Simulation summary

NbMoVCrC2 (space group P4mm) / HSE06 (remark: without LO-TO splitting) / highest phonon wavenumber at q = 0 (without LO–TO splitting): 715 cm⁻¹
cadmium orthosilicate (Cd2SiO4) (space group C2/m) / r2SCAN (remark: without LO-TO splitting) / highest phonon wavenumber at q = 0 (without LO–TO splitting): 790 cm⁻¹
platinum diantimonide (PtSb2) (space group Fm-3m) / HSE12s+SOC (remark: without LO-TO splitting) / highest phonon wavenumber at q = 0 (without LO–TO splitting): 131 cm⁻¹; vs experiment: PtSb2 (Pa-3): highest zone-centre phonon 202 cm⁻¹ (single crystal, 295 K, far-infrared reflectivity)
W2GaC (space group R3m) / r2SCAN (remark: without LO-TO splitting) / highest phonon wavenumber at q = 0 (without LO–TO splitting): 678 cm⁻¹
Ta2Mo2CN (space group P-3m1) / PBEsol (remark: without LO-TO splitting) / highest phonon wavenumber at q = 0 (without LO–TO splitting): 686 cm⁻¹
Sn4TiS4Se6 (space group P3m1) / rVV10 (remark: without LO-TO splitting) / highest phonon wavenumber at q = 0 (without LO–TO splitting): 307 cm⁻¹
beta-arsenic tritelluride (space group R-3m) / CHGNet 0.3.0+D3(BJ) (machine-learned potential) (remark: without LO-TO splitting) / highest phonon wavenumber at q = 0 (without LO–TO splitting): 193 cm⁻¹; vs experiment: highest zone-centre phonon 198.3 cm⁻¹ (powder, 295 K, Raman scattering)
Hf2ZnN (space group R-3m), -1.2% biaxial strain in the (0001) plane / PBEsol (remark: without LO-TO splitting) / highest phonon wavenumber at q = 0 (without LO–TO splitting): 557 cm⁻¹
CaTe (space group P63/mmc), +1.5% uniaxial strain along [1-100] / r2SCAN (remark: without LO-TO splitting) / highest phonon wavenumber at q = 0 (without LO–TO splitting): 250 cm⁻¹
Cu2PbGeCl6 (space group R-3) / PBEsol (remark: without LO-TO splitting) / highest phonon wavenumber at q = 0 (without LO–TO splitting): 274 cm⁻¹
Y6BiO12 (space group R-3), -2.4% strain applied along the [0001] axis / r2SCAN (remark: without LO-TO splitting) / highest phonon wavenumber at q = 0 (without LO–TO splitting): 649 cm⁻¹
V5Ni (space group Cmmm) / HSE06 (remark: without LO-TO splitting) / highest phonon wavenumber at q = 0 (without LO–TO splitting): 311 cm⁻¹
Sr3Ag2Sn2P4 (space group P-3m1), on the lattice of Sr3Ag2Zn2P4 / PBEsol (remark: without LO-TO splitting) / highest phonon wavenumber at q = 0 (without LO–TO splitting): 313 cm⁻¹
Rb4HgP2 (space group R-3m) / HISS (remark: without LO-TO splitting) / highest phonon wavenumber at q = 0 (without LO–TO splitting): 338 cm⁻¹
rhombohedral antimony(III) telluride (space group R-3m), sheared by +3.6% between the [1-100] and [11-20] axes / MACE-MPA-0+D3(BJ) (machine-learned potential) (remark: without LO-TO splitting) / highest phonon wavenumber at q = 0 (without LO–TO splitting): 173 cm⁻¹; vs experiment: unstrained Sb2Te3 (rhombohedral, R-3m): highest zone-centre phonon 165 cm⁻¹ (Raman spectroscopy)
Hg2Zn3S5 (space group R3m) / r2SCAN (remark: without LO-TO splitting) / highest phonon wavenumber at q = 0 (without LO–TO splitting): 337 cm⁻¹
RuPt (space group P4/mmm), sheared by +1.8% between the [100] and [001] axes / LDA (remark: without LO-TO splitting) / highest phonon wavenumber at q = 0 (without LO–TO splitting): 219 cm⁻¹
Ir2Ni (space group P-3m1), -2% uniaxial strain along [11-20] / MACE-MPA-0 (machine-learned potential) (remark: without LO-TO splitting) / highest phonon wavenumber at q = 0 (without LO–TO splitting): 225 cm⁻¹
Sc2PBi (space group P63/mmc), at 0.5 GPa / MACE-MPA-0 (machine-learned potential) (remark: without LO-TO splitting) / highest phonon wavenumber at q = 0 (without LO–TO splitting): 324 cm⁻¹
Mg2CdZnTe4 (space group R3m) / r2SCAN (remark: without LO-TO splitting) / highest phonon wavenumber at q = 0 (without LO–TO splitting): 282 cm⁻¹
Ce2O2Te (space group P-3m1) / MACE-MPA-0 (machine-learned potential) (remark: without LO-TO splitting) / highest phonon wavenumber at q = 0 (without LO–TO splitting): 329 cm⁻¹
ZrTaFeAl3 (space group R3m) / HSE06 (remark: without LO-TO splitting) / highest phonon wavenumber at q = 0 (without LO–TO splitting): 511 cm⁻¹
HfMoSi4C6 (space group Pmm2) / MACE-MPA-0 (machine-learned potential) (remark: without LO-TO splitting) / highest phonon wavenumber at q = 0 (without LO–TO splitting): 786 cm⁻¹
CsKTl2Pb2 (space group P4mm) / PBEsol (remark: without LO-TO splitting) / highest phonon wavenumber at q = 0 (without LO–TO splitting): 98 cm⁻¹
In4PAs2Sb (space group I-42m) / GFN1-xTB (tight binding) (remark: without LO-TO splitting) / highest phonon wavenumber at q = 0 (without LO–TO splitting): 328 cm⁻¹
In2Al4P5As (space group P3m1) / r2SCAN (remark: without LO-TO splitting) / highest phonon wavenumber at q = 0 (without LO–TO splitting): 468 cm⁻¹
Bi4O4TeS (space group Cmmm) / HSE06 (remark: without LO-TO splitting) / highest phonon wavenumber at q = 0 (without LO–TO splitting): 478 cm⁻¹
Ba2Ca2SiGeTe8 (space group Pm) / MACE-MPA-0 (machine-learned potential) (remark: without LO-TO splitting) / highest phonon wavenumber at q = 0 (without LO–TO splitting): 350 cm⁻¹
AlB3N4 (space group P-4m2) / GFN1-xTB (tight binding) (remark: without LO-TO splitting) / highest phonon wavenumber at q = 0 (without LO–TO splitting): 1035 cm⁻¹
indium niobate (InNbO4) (space group F-43m) / HSE06 (remark: without LO-TO splitting) / highest phonon wavenumber at q = 0 (without LO–TO splitting): 1009 cm⁻¹; vs experiment: InNbO4 (P2/c): highest zone-centre phonon 817 cm⁻¹ (powder, Raman spectroscopy)
ZrTa5Pt2 (space group P-4m2) / MACE-MPA-0 (machine-learned potential) (remark: without LO-TO splitting) / highest phonon wavenumber at q = 0 (without LO–TO splitting): 166 cm⁻¹
CaOsO4 (space group I41/a) / PBEsol (remark: without LO-TO splitting) / highest phonon wavenumber at q = 0 (without LO–TO splitting): 844 cm⁻¹